Al4SiO8(20-1) surface (#12) was studied in r²SCAN+rVV10, where its surface energy per unit area equals 1.39 J m⁻².
The (01-18) surface of Mg3Rh4Sb (R-3m) was studied in r2SCAN, where its surface energy per unit area equals 1.66 J m⁻².
Cu2GeSe2S (Imm2) was studied in r2SCAN, where its magnetization M equals 0.00 μ_B/atom.
Within Boltzmann equation in r²SCAN+rVV10, Al4SiC4 (#186) is found to have a wave-like tunneling fraction of the lattice thermal conductivity at 300 K from the Boltzmann transport equation with r2SCAN of 1.00 %, a ratio of largest to smallest principal lattice thermal conductivity at 300 K from the phonon Boltzmann equation at the r²SCAN level of 1.62, a κ_lat along the lowest-conductivity axis (T = 300 K, BTE, r²SCAN) of 20.79 W/m-K, an average phonon linewidth-to-frequency ratio at 300 K from the Boltzmann transport equation with r2SCAN of 0.90 % and a r²SCAN+rVV10 κ_l,avg at T = 300 K of 29.33 W/m-K.
niobium(IV) oxide (#14) was studied in HSE06, where its calculated direct band gap equals 1.53 eV.
Ba(N3)2 (P21/m) was studied in r²SCAN+rVV10, where its calculated electronic band gap equals 4.22 eV.
MgRuO4 (magnesium ruthenium oxide) (#13) was studied in Boltzmann equation in r²SCAN, where its wave-like tunneling fraction of the lattice thermal conductivity at 300 K from the Boltzmann transport equation with r2SCAN equals 4.56 % and its average phonon linewidth-to-frequency ratio at 300 K from the Boltzmann transport equation with r2SCAN equals 1.91 %.
Within HSE06+D3, CuSbS3 (#14) is found to have a calculated electronic band gap of 1.52 eV.
Within r²SCAN+rVV10, InGa2Te3 (indium gallium telluride) (#12) is found to have an average volume per atom of 32.0 Å³/atom.
barium aluminum borate difluoride (#190) was studied in HSE06, where its calculated electronic band gap equals 8.30 eV. As measured, it has an optical gap of 7.52 eV (UV absorption edge).
Ti4MoN4 (titanium molybdenum nitride) (#87) was studied in r2SCAN, where its average volume per atom equals 10.4 Å³/atom.
Within Eliashberg theory (on r²SCAN's linear response, with PBEsol's spin-orbit correction), intermetallic Mg6Pt (#63) is found to have a linear specific heat coefficient γ_el (r2SCAN, incl. any SOC correction) of 7.32 mJ/(mol K²), an anisotropic Eliashberg Tc with the r2SCAN functional (incl. SOC correction, if any) of 0.0 K, a λ_e-ph of 0.26, an isotropic Migdal–Eliashberg critical temperature of 0.0 K, a r2SCAN λ⟨ω²⟩ with spin-orbit correction where applied of 120 meV² and an Allen-Dynes logarithmic average frequency ω_ln (r2SCAN, any SOC correction included) of 16.0 meV.
Within r²SCAN+rVV10, K2MnBr5 (potassium manganese bromide) (#63) is found to have a density of 3.45 g/cm³, a signed distance to the hull of all other phases (positive above) of 29 meV atom⁻¹ and an E_coh of 3.05 eV per atom.
SrLaMgRuO6 (#4) was studied in r2SCAN, where its maximum atomic magnetic moment μ_max equals 1.52 μ_B, its saturation magnetisation μ_0M_s equals 0.00 T and its energy by which FM order is favored over the best competing order equals -31 meV per magnetic atom.
Within Boltzmann equation in r²SCAN, orthorhombic Ru2Sn3 is found to have a wave-like tunneling fraction of the lattice thermal conductivity at 300 K from the Boltzmann transport equation with r2SCAN of 28.15 % and an average phonon linewidth-to-frequency ratio at 300 K from the Boltzmann transport equation with r2SCAN of 1.74 %.
Within r²SCAN with the coupling to phonons, intermetallic PrNiZn4 (#187) is found to have a linear specific heat coefficient γ_el (r2SCAN, incl. any SOC correction) of 10.92 mJ/(mol K²).
Within r2SCAN, the (100) facet of In3Al5O12 (indium aluminum oxide) (#230) is found to have a surface energy per unit area of 1.64 J m⁻².
Within r2SCAN, ZnAlSbTe(11-21) surface (#156) (remark: may be polar) is found to have a surface energy per unit area of 0.59 J m⁻².
Within r²SCAN+rVV10, Sb2TeS2 (#12) is found to have a MFP below which phonons contribute 50% of κ_lat at 300 K (r²SCAN, BTE) of 8.1 nm, an isotopically pure average lattice thermal conductivity at 300 K (r2SCAN, BTE) of 1.04 W/m-K, a Γ_4ph/Γ_total of heat-carrying phonons at 300 K (r2SCAN, BTE) of 19.5 % and a r2SCAN Boltzmann-transport lattice thermal conductivity κ_l along the best-conducting direction at 300 K of 2.00 W/m-K.
Sc4N3 (scandium nitride) (#166) was studied in r2SCAN, where its phonon-limited resistivity at 300 K along the most conductive direction (r2SCAN, with any spin-orbit correction) equals 16.67 μΩ-cm.
Within r²SCAN with independent particles and HSE06's gap, where absorption reaches 1 per μm, CuAu-ordered GaAlAs2 (#115) (remark: by direct transitions alone, 0.11 eV above the indirect gap) is found to have an E(α = 1 μm⁻¹) of 1.96 eV.
Within r2SCAN, the (101) facet of BiMg2O2(PO4) (#62) is found to have a surface energy per unit area of 1.06 J m⁻².
Lu2MnTiO6 (P21/c) was studied in r²SCAN+U, where its bulk modulus B equals 174 GPa.
Within r²SCAN+rVV10, InSbTe2(10-14) surface (#166) is found to have a work function of 4.05 eV.
Within r²SCAN+U, olivine-type LiMgAsO4(010) surface is found to have a surface energy per unit area of 0.82 J m⁻².
Ti3Au (Cmcm) (no spin) was studied in r2SCAN, where its density equals 8.39 g/cm³, its E_coh equals 4.64 eV per atom and its density of states at the Fermi level equals 0.794 per eV per atom.
Within HSE06, V2Si2O7 (#2) (temperature: 300) (remark: without scattering by spins) is found to have a κ_L along the highest-κ_L direction (BTE, HSE06, 300 K) of 6.52 W/m-K, a Tr(κ_L)/3 of the isotope-pure crystal at 300 K from the phonon Boltzmann equation with HSE06 of 6.38 W/m-K, a HSE06 lattice thermal conductivity in the a direction at 300 K from the phonon BTE of 6.37 W/m-K, a HSE06 phonon thermal conductivity in the b direction at 300 K from Boltzmann transport theory of 6.38 W/m-K and a phonon thermal conductivity along c at 300 K from Boltzmann transport calculations with the HSE06 hybrid functional of 6.29 W/m-K.
CaPb3Te4 (calcium lead telluride) (#166) (temperature: 300) was studied in r²SCAN+rVV10, where its r2SCAN BTE lattice thermal conductivity along c at 300 K equals 1.05 W/m-K.
Within AMSET without the carriers' screening of phonons (r²SCAN's bands fitted to HSE06's, with spin-orbit coupling), Mg4ZnSe5 (magnesium zinc selenide) (#160) is found to have a POP share of the total electron scattering rate at 900 K (pure crystal) of 94 %, a best-to-worst-axis S²σ ratio at 900 K from AMSET, at the electron concentration that maximizes the best-axis S²σ of 7.9, an AMSET-calculated best-axis power factor (PF) at 900 K, maximized over electron concentration of 4.1 μW/(cm K²), an electron conductivity σ_n at 900 K (10¹⁹ electrons/cm³, AMSET) of 46 S/cm and an AMSET-calculated mobility at 900 K for an electron concentration of 10¹⁹ cm⁻³ of 29 cm2/V·s.
The (0001) facet of LaAl2Si2 (lanthanum aluminum silicide) (#164) was studied in r2SCAN, where its work function equals 4.31 eV.
BaZn(CO3)2(10-14) surface (#148) was studied in r2SCAN, where its surface energy per unit area equals 0.34 J m⁻².
Within r²SCAN+U, from the elastic constants, MgMn3Cr8O16 (magnesium manganese chromium oxide) (#115) is found to have a polycrystalline longitudinal sound velocity of 7.65 km/s, a polycrystalline transverse sound velocity of 3.82 km/s and an elastic Debye temperature of 576 K.